First-principles data

DFT (r2SCAN) gives Hg2NBr [P63/mmc] a lattice constant a of 6.671 Å and a lattice constant c of 11.30 Å. Experiment gives Hg2NBr (P63/mmc) a = 6.65, c = 11.26 Å (diffraction).
r²SCAN+rVV10 predicts that Sc2BiO [P4/nmm, #129] has an energy of formation of -2.07 eV per atom.
DFT (r2SCAN) predicts that Ti8AgPdZn2 [I4/mmm, #139] has a volume of 16.3 Å³ per atom.
r²SCANh gives the Re_Ru defect in double perovskite NaLa2RuO6 (1 out of 4) (remark: not the ground state; doubtful) a calculated widest gap near the Fermi level of 0.843 eV.
PET-MAD-S 1.6 (machine-learned potential) gives ScRuSi [P-62m] a volume of 15.3 Å³ per atom.
DFT (r2SCAN) predicts that TiIrAl3 [Pm-3m] has a density of states within about 0.4 eV of the Fermi level of 0.598 states/eV per atom, a spin polarisation near the Fermi level of 50.60 % and a largest spin moment on one atom of 0.950 μB.
optB88-vdW predicts that zinc-blende ZnSe [F-43m] has a calculated widest gap near the Fermi level of 1.190 eV and a calculated gap between filled and empty levels of 1.190 eV. Experiment gives it a band gap of 2.67 eV (zincblende).
hybrid DFT (HSE06) gives a (110) slab of NiMoO4 [Cmcm, #63] (slab thickness = 9.4 Å) a mean distance to the nearest neighbour of 1.789 Å, a distance between the film's outermost nuclei of 7.848 Å and a shortest distance between two atoms of 1.713 Å.
MS1 predicts that SrPd4In [F-43m, #216] (remark: doubtful: it includes the strain energy of another functional's geometry) has an energy of formation of -0.49 eV per atom.
DFT (r2SCAN) gives Cs3H2F [I4/mmm, #139] a mean electron mass of 0.54 electron masses.
r²SCAN+SOC gives a (10-10) slab of AuCuSn2 [P-3m1, #164] (slab thickness = 11.0 Å) (remark: doubtful: it includes the strain energy of another functional's geometry) a surface energy of 0.74 J/m².
DFT (r2SCAN) gives a (110) slab of rock salt ScSe [Fm-3m, #225] (slab thickness = 9.5 Å) a density of states within about 0.2 eV of the Fermi level of 0.720 states/eV per atom.
GAM predicts that the Ni_Rh defect in a sheet of RhAlCl6 (1 out of 4) has a work function of 6.92 eV.
PBEsol+SOC gives the (100) surface of AgMnO2 [C2/m] (10.7 Å film) (remark: not the ground state) an electron affinity of 4.46 eV.
DFT (PBEsol) predicts that the neutral V_Mg defect (10-fold site) in Mg9LaSc2 [C2/m, #12] (36-atom host supercell, chemical potentials taken from the elemental phases) has a defect formation energy of 0.93 eV.
DFT (PBEsol) gives the neutral V_S defect (site 4 of 6) in a sheet of TiSnS3Se (36-atom host supercell, chemical potentials taken from the elemental phases) a defect formation energy of 1.49 eV.
DD-r²SCANH predicts that the Br_O defect (4-fold site) in MgSiO3 perovskite (1 out of 24) has a calculated widest gap near the Fermi level of 5.896 eV, a calculated gap between filled and empty levels of 2.164 eV, a net spin moment of the cell of 1 μB and a largest spin moment on one atom of 0.109 μB. Measurements on undoped MgSiO3 (enstatite, Pbca) find a band gap of 8.8 eV (300 K, normal-incidence specular reflectance).
HISS predicts that the Se_O defect in cubic Y2O3 (1 out of 24) (remark: doubtful: the cell isn't fully relaxed) has a calculated widest gap near the Fermi level of 4.935 eV and a calculated gap between filled and empty levels of 4.935 eV. In the lab, undoped Y2O3 (cubic, Ia-3) shows a band gap of 5.6 eV.
DFT (LDA) gives kononovite (NaMgSO4F) a calculated widest gap near the Fermi level of 5.916 eV and a calculated gap between filled and empty levels of 5.916 eV.
DFT (PBEsol) gives the Bi_Pd defect in B2 PdCu [Pm-3m, #221] (1 out of 16) a substitution energy of 0.08 eV.
AM05 predicts that a neutral Al-on-Zn antisite (site 1 of 3) in Sr2Zn4AlGe3 [P-4m2] (30-atom cell, from the pure elements) (remark: doubtful: it includes the strain energy of another functional's geometry) has a defect formation energy of -0.05 eV.
WC predicts that the Sb_Te defect (6-fold site) in BaCaMnTe3 [Cmcm, #63] (1 out of 18) (remark: not the ground state) has a calculated widest gap near the Fermi level of 0.544 eV and a calculated gap between filled and empty levels of 0.000 eV.
optB88-vdW gives the neutral Pd_Zr defect (13-fold site) in Zr4PdAg [P4/mmm, #123] (24 atoms per supercell) a density of states within about 0.4 eV of the Fermi level of 0.812 states/eV per atom.
PBEsol+D3(BJ) gives the (100) surface of Na2LiPSe4 [I-4] (3.6 Å film) an electron affinity of 3.40 eV.
DFT (PBEsol) predicts that the neutral V_Pt defect (site 4 of 4) in Mn3Pt5 [P2/m, #10] (32 atoms per supercell) has a mean outward shift of the defect site's first shell of neighbours of -0.042 Å and a largest shift of a host atom of 0.066 Å.
TPSS gives a sheet of SbP [R3m] (1 layer) (remark: doubtful) an ionization potential of 5.30 eV.
DFT (r2SCAN) gives a (010) slab of Ir2Ni [Immm, #71] (slab thickness = 12.9 Å) a work function of 5.54 eV.
DFT (r2SCAN) predicts that SrAu2Ga2Sn [P-3m1, #164] has an energy of formation of -0.43 eV per atom.
DFT (PBEsol) predicts that Rb3TlLa2In2O8 [C2/m, #12] has a mean electron mass of 0.32 electron masses.
hybrid DFT (HSE06) gives Sc8C3NS3 [R-3m] (remark: doubtful: the average over energy may be far from the value at the Fermi level itself, and can even change the other way) a density of states within about 0.4 eV of the Fermi level of 0.207 states/eV per atom.
DFT (r2SCAN) gives ZnO [R3m, #160] a calculated smallest direct gap of 1.197 eV. As measured, ZnO (wurtzite, P63mc) has a band gap of 3.37 eV (bulk).
DFT (PBEsol) gives TiNiAl2 [P4/mmm, #123] a density of states within about 0.4 eV of the Fermi level of 0.565 states/eV per atom.